Computed values

| formula | space group | case | theory | remark | volume per atom [Å3/atom] | experiment |
|---|---|---|---|---|---|---|
| Ti3Rh6Fe2Co | No. 12 | - | PET-OMat-S (machine-learned potential) | - | 13.7 | - |
| C6H8N2O2 | No. 14 | +2% biaxial strain in the (010) plane | PET-OMAD-S+D3(BJ) (machine-learned potential) | - | 8.4 | unstrained C6H8N2O2 (P21/c): volume = 8.64 Å³/atom (173 K, diffraction) |
| MgZn4Se2Te3 | R3m | - | DFT-r2SCAN | - | 27.1 | - |
| PtAg6 | I4/mmm | - | DFT-PBEsol | - | 16.3 | - |
| Zr2IClBr4 | No. 8 | Cm order with 67% unlike pairs | rev-vdW-DF2 | doubtful: it relaxed to a cell whose proportions differ from the given one's by over 8% | 31.4 | - |
| CaYCo2Si | Imm2 | - | vdW-DF-cx | - | 17.4 | - |
| LaAlO | No. 129 | - | DFT-r2SCAN | - | 22.6 | - |
| Sn5STe4 | No. 160 | - | SevenNet-l3i5 (machine-learned potential) | - | 31.4 | - |
| La2GaAl2Sn | No. 187 | - | PET-MAD-S 1.6 (machine-learned potential) | - | 25.6 | - |
| Ti3Mo2C2N3 | No. 160 | at 12 GPa | PET-OMat-S (machine-learned potential) | - | 9.6 | - |
| HfZrRuCo | No. 216 | - | DFT-r2SCAN | - | 16.8 | - |
| PbS2 (lead(IV) sulfide) | No. 129 | - | PET-OMat-S (machine-learned potential) | - | 22.9 | - |